First-principles data

crystal  space group  system  functional  remark  result  measured
trigonal HgZn3SeTe3  P3m1, no. 156  -  DFT-PBEsol  without LO-TO splitting  highest-frequency Γ mode without LO–TO splitting 216 cm-1  -
beta-silicon nitride  -  (0001) biaxial strain, ε = +1%  DFT-r2SCAN  -  average volume per atom 10.6 A^3/atom  unstrained Si3N4 (P63/m): volume = 10.39 Å³/atom (200 K, diffraction)
monoclinic Bi2Si2O7  C2/m, no. 12  at p = 12 GPa  mBEEF  -  average volume per atom 12.4 A^3/atom  -
fergusonite lanthanum niobate  C2/c, no. 15  (001) biaxial strain, ε = -1.2%  DFT-PBEsol  -  average volume per atom 13.4 A^3/atom  unstrained LaNbO4 (C2/c): volume = 13.95 Å³/atom (diffraction)
Ta2WTi  Fm-3m  -  LDA+SOC  -  density of states N(E) averaged over approximately E_F ± 0.2 eV 1.401 states/eV per atom  -
triclinic ScSe2  P-1, no. 2  -  DFT-HSE06  -  calculated energy gap 0.91 eV  -
SnHgS2  R-3m  -  MACE-MPA-0 (machine-learned potential)  -  average volume per atom 27.7 A^3/atom  -
KY2NbO6  C2/m  -  MACE-MPA-0 (machine-learned potential)  -  G_VRH 45.93 GPa; aggregate Young's modulus Y (VRH) 119.0 GPa; Voigt-Reuss-Hill Poisson ratio ν_VRH 0.296; longitudinal wave velocity of the polycrystalline aggregate 5.849 km s⁻¹; polycrystalline transverse sound velocity 3.149 km s⁻¹; Debye temperature Θ_D from the average sound velocity 428.8 K  -